Simulation summary

1. B2 RuAl (Pm-3m), at 10 GPa: DFT-PBE density of states within about 0.2 eV of the Fermi level 0.763 states/eV per atom, mean Fermi velocity 5.745 10⁵ m/s, Drude plasma energy (mean over directions) 7.981 eV, resistivity times mean free path, ρλ (mean over directions) 5.462 10⁻¹⁶ Ω m²
2. body-centered cubic potassium metal: DFT-PBEsol density 0.914 g/cm³, mean distance to the nearest neighbour 4.518 Å, lattice constant a 5.217 Å, mean distance from the K site to its 8 nearest neighbours 4.518 Å [measured: density 0.86 g/cm³ (cubic, 293 K), a = 5.25 Å (bcc)]
3. gallium-I: DFT-PBEsol (remark: without LO-TO splitting) highest zone-center phonon 236 cm-1 [measured: highest zone-centre phonon 246 cm⁻¹ (Raman scattering)]
4. TiRu2Cu (P4/mmm): DFT-PBEsol formation energy -0.17 eV/atom
5. rutile stannic oxide (P4_2/mnm, No. 136), (001) biaxial strain, ε = -3%: CHGNet 0.3.0 (machine-learned potential) energy relative to the unstrained cell 16.54 meV/atom, mean in-plane stress, positive in tension -7.207 GPa
6. layered α-lithium aluminum oxide, (11-20) biaxial strain, ε = +0.8%: DFT-PBE electron effective mass 0.51 m_e
7. α-Sn (Fd-3m), -1.5% biaxial strain in the (001) plane: GFN1-xTB (tight binding) (remark: without LO-TO splitting) highest zone-center phonon 219 cm-1 [measured: Sn (alpha-Sn, diamond structure, Fd-3m): highest zone-centre phonon 197 cm⁻¹ (film, Raman spectroscopy)]
8. gamma-TiCu (P4/nmm), -3.6% biaxial strain in the (110) plane, other dimensions held: SevenNet-0 (machine-learned potential) energy relative to the unstrained cell 50.01 meV/atom, mean in-plane stress, positive in tension -16.86 GPa
9. w-boron nitride (P6_3mc, No. 186): revPBE+D3(BJ) calculated smallest direct gap 8.360 eV [measured: BN (hexagonal (layered), P63/mmc): smallest direct gap 6.42 eV (film, 300 K, photocurrent excitation spectroscopy)]
10. TaWMo (P3m1): DFT-PBEsol volume 16.1 Å³/atom
11. AlB2-type tantalum diboride (P6/mmm, No. 191): DFT-PBEsol density 12.39 g/cm³, mean distance to the nearest neighbour 1.997 Å, lattice constant a 3.087 Å, lattice constant c 3.291 Å, mean distance from the Ta site to its 12 nearest neighbours 2.426 Å [measured: density 12.4 g/cm³ (ceramic, bulk density), a = 3.078, c = 3.265 Å (AlB2 type)]
12. t-zirconium dioxide, +3% [110] uniaxial strain: DFT-PBE hole mass (harmonic mean over directions) 1.412 m_e, energy relative to the unstrained cell 12.05 meV/atom, uniaxial stress, positive in tension 11.41 GPa